Simulation summary

| formula | symmetry | system | expt. | functional | remark | result |
|---|---|---|---|---|---|---|
| Sr2Mn2SnO8(110) | #12 | 10.4 Å film | - | HISS | - | calculated band gap 3.6 eV |
| YAuO2 | #194 | point defect Al_Y, 1 in 8 | - | PBEsol | - | calculated widest gap near the Fermi level 1.773 eV; calculated gap between filled and empty levels 1.773 eV |
| RbBiH | P-1 | - | - | PBEsol | - | lattice constant a 4.966 Å; lattice constant b 5.785 Å; lattice constant c 7.266 Å; density 5.147 g/cm³; mean distance to the nearest neighbour 2.199 Å; mean distance from Rb to its 3 nearest neighbours 3.041 Å |
| ScInSe2 | R3m | - | - | PBEsol | - | volume 24 Å³/atom |
| In5Ga3TeSe7 | #6 | - | - | rVV10 | - | shear modulus (Hill average) 13.10 GPa; Young's modulus (Hill average) 33.95 GPa; Poisson's ratio (Hill average) 0.296 |
| Au3Cu(11-20) | #166 | 8.5 Å film | - | vdW-DF3-opt2 | - | density of states within about 0.2 eV of the Fermi level 0.331 states/eV per atom |
| CuMnGaS3 | #1 | point defect Cu_S^{0} (next to 2 Cu, 1 Ga and 1 Mn), 36-atom cell, from the pure elements | - | HSE06 | doubtful: it includes the strain energy of another functional's geometry | defect formation energy 3.9 eV |
| W2SnS4Se2 | #1 | - | - | rev-vdW-DF2 | - | lattice constant a 3.339 Å; lattice constant b 6.470 Å; lattice constant c 9.207 Å; density 6.910 g/cm³; mean distance to the nearest neighbour 2.471 Å; mean distance from S to its 3 nearest neighbours 2.517 Å |
| CaMgF4 | #123 | - | - | r2SCAN | - | volume 12 Å³/atom |
| RhZn7 | #225 | point defect Va_Zn^{0} (next to 12 Zn), 32-atom cell | - | r2SCAN | - | mean outward shift of the defect site's first shell of neighbours -0.039 Å; largest shift of a host atom 0.039 Å |
| Dion–Jacobson phase CsSr2Nb3O10 | - | point defect Mo_Nb (6-fold site), 1 in 6 | - | PBEsol | doubtful | net spin moment of the cell 0.125 μB; largest spin moment on one atom 0.056 μB |
| La3Pt4Ge4 | #71 | point defect Va_Ge^{0} (5-fold site), 33-atom cell, from the pure elements | - | PBEsol | - | defect formation energy 2.4 eV |
| TiGeO4 | #18 | point defect Va_O^{0} (next to 2 Ge and 1 Ti), 24-atom cell, from the pure elements | - | PBEsol | - | defect formation energy 4.0 eV |
| silicon (Si) | - | point defect Ru_Si, 1 in 54 | undoped Si (diamond structure, Fd-3m): band gap 1.12 eV | LDA | - | calculated widest gap near the Fermi level 0.298 eV; calculated gap between filled and empty levels 0.298 eV |
| Ni2GaO4 | #141 | point defect Cu_Ni, 1 in 8 | - | r2SCAN | doubtful | substitution energy 1.1 eV |
| La2AlSi(010) | #26 | 18.2 Å film | - | HSE06 | - | calculated band gap 0.0 eV |
| Zr2NbAu | P4/mmm | neutral Nb vacancy, 32-atom cell, from the pure elements | - | MACE-MPA-0 (machine-learned potential) | - | defect formation energy 1.6 eV |
| VMoRu(101) | #129 | 11.5 Å film | - | PBEsol | - | density of states within about 0.2 eV of the Fermi level 0.873 states/eV per atom |
| Pb6TeSe3Br4 | #1 | - | - | GW (G₀W₀@r2SCAN) | - | calculated band gap 1.7 eV |
| Zr4I4BrCl3 | P1 | - | - | r2SCAN+D3(BJ) | - | volume 29 Å³/atom |
| Hf2SnSSe5 | #156 | point defect Zr_Sn, 1 in 4 | - | rVV10 | - | substitution energy -2.5 eV |
| MnCoGa2 | #123 | point defect Ir_Co, 1 in 8 | - | rVV10 | - | density of states within about 0.4 eV of the Fermi level 0.551 states/eV per atom; spin polarisation near the Fermi level -19.78 %; net spin moment of the cell 18.87 μB; largest spin moment on one atom 2.589 μB |
| TiCo4Pt | #216 | point defect Va_Co^{0}, 24-atom cell, from the pure elements | - | TM | doubtful: it includes the strain energy of another functional's geometry | defect formation energy 1.3 eV |
| Y2NiIn | - | (110) slab, about 7 Å thick (on the ordered crystal's own axes), with Al for the outermost In | - | HSE06 | - | calculated band gap 0.0 eV |
| Fe3Ge | Fm-3m | - | Fe3Ge (Pm-3m): ordered moment 2.2 μB (for Fe, magnetization and Mossbauer spectroscopy) | LDA | - | density of states within about 0.4 eV of the Fermi level 0.968 states/eV per atom; spin polarisation near the Fermi level -7.57 %; largest spin moment on one atom 2.486 μB |
| TaMn4Rh | #216 | point defect Cr_Mn, 1 in 16 | - | LDA | doubtful: the average over energy may be far from the value at the Fermi level itself, and can even change the other way | density of states within about 0.4 eV of the Fermi level 1.263 states/eV per atom |
| Sc2RhGa8 | #65 | - | - | HSE06 | - | density of states within about 0.4 eV of the Fermi level 0.264 states/eV per atom |
| NbAu6Ni | #123 | - | - | MS-B86bl | - | density of states within about 0.4 eV of the Fermi level 1.150 states/eV per atom; spin polarisation near the Fermi level -13.73 %; largest spin moment on one atom 0.249 μB |
| In2AlF6(010) | #12 | 14.5 Å film | - | r2SCAN+D4 | - | surface energy 0.4 J/m2 |
| ZrTi3N2 | Amm2 | (010) surface, 10.4 Å film | - | r2SCAN+SOC | - | calculated band gap 0.0 eV |
| In5As3S3 | #6 | point defect Va_S^{0} (2-fold site), 33-atom cell, from the pure elements | - | r2SCAN+rVV10 | - | defect formation energy 1.4 eV |
| Ba2BiNbO6(010) | #12 | 9.0 Å film | - | LDA | doubtful: it includes the strain energy of another functional's geometry | surface energy 1.2 J/m2 |